SrGeF (space group R-3m, no. 166) by r²SCAN -> theoretical lowest direct band-gap energy E_dir 0.742 eV
cubic BaFeO3 (space group Pm-3m) by r2SCAN+SOC -> net magnetization 0.80 μB per atom [measured: saturation moment per atom 0.7 μB (cubic perovskite, powder, in a saturating field, magnetisation)]
Ag2PdY3 (space group P4/mmm, no. 123), in the unit cell of Y3PdZn2 by r²SCAN -> ⟨d_NN⟩ 3.049 Å, mean Ag-site bond distance (CN = 14) 3.286 Å
Re2As3P5 (space group P1, no. 1) by vdW-DF-cx (remark: doubtful: it includes the strain energy of another functional's geometry) -> heat of formation -0.11 eV/atom
Mg3BN3 (space group P4/mmm, no. 123), +2% biaxial (001) strain at constant perpendicular cell length by LDA -> theoretical VBM–CBM gap 0.16 eV
Hf3Rh2Cu (space group P4/mmm) by r²SCAN -> DOS near E_F (about ±0.4 eV) 0.711 states/eV per atom
Y2Ba2O5 (space group C2/m, no. 12) by PET-OMAD-S (machine-learned potential) (remark: without LO-TO splitting) -> highest Γ-point phonon frequency 499 cm^-1
BiHgNaS4 (space group I-4, no. 82) by PBEsol -> reciprocal of the direction-averaged inverse hole effective mass 0.815 m_e, G_VRH 1.84 GPa, Hill Young's modulus E_H 5.26 GPa, C11 17.98 GPa, C12 10.26 GPa